Computed values

With PBE, we obtain for LaScFe2O6 (R32, rhombohedral) (remark: doubtful: it includes the strain energy of another functional's geometry) an energy of formation of -2.42 eV/atom.
With PBEsol, we obtain for Zn3STe2 (I4/mmm, tetragonal) a lattice constant a of 3.860 Å, a lattice constant c of 16.95 Å, a density of 6.357 g/cm³ and a mean distance to the nearest neighbour of 2.569 Å.
Calculations on Al2NP (P-4m2, tetragonal) with LDA yield a lowest optical phonon at the zone centre (negative if imaginary) of 213.8 cm⁻¹.
With WC, we obtain for NiV2 (Fm-3m, cubic) a density of states within about 0.2 eV of the Fermi level of 1.825 states/eV per atom and a mean Fermi velocity of 2.450 10⁵ m/s.
In the lab, Ba2YNbO6 (Fm-3m) shows a band gap of 3.8 eV (powder, diffuse reflectance). Calculations on Ba2YNbO6 (BYNO) (Fm-3m, cubic) with HSE06@PBE yield a calculated smallest direct gap of 4.825 eV.
Calculations on NbOCl3 (niobium(V) oxychloride) (P-421m, tetragonal) (+3.6% [100] uniaxial strain, lateral dimensions fixed) with PET-OMat-S+D3(BJ) (machine-learned potential) yield an energy relative to the unstrained cell of 1.400 meV/atom and a uniaxial stress, positive in tension of 0.469 GPa.
Calculations on AlBiO3 (Pm-3m, cubic) (cell parameters taken from TiBiO3) with r2SCAN yield a calculated band gap of 1.55 eV.
With PBEsol, we obtain for Zn2GeO4 (zinc germanate) (I-42d, tetragonal) an energy of formation of -1.62 eV/atom.
As measured, ZrN (B1, Fm-3m) has a formation enthalpy of -365.5 kJ/mol, or -1.894 eV/atom. Calculations on ZrN (zirconium mononitride) (P63/mmc, hexagonal) with PBE (remark: doubtful) yield an energy of formation of -1.71 eV/atom.
With PBE, we obtain for BaCaTi2O6 (P4/mmm) (+2% uniaxial strain along [001], other dimensions held) a mean electron mass of 0.60 m_e.
With SCAN, we obtain for Cs4TlNbBr12 (R-3m, rhombohedral) (remark: doubtful) a hole mass (harmonic mean over directions) of 1.694 m_e.
In experiments on Pd (Fm-3m), the volume is 14.71 Å³/atom (diffraction). Calculations on Pd (palladium) (Cmcm, orthorhombic) with AM05 yield a volume of 15.2 Å³/atom.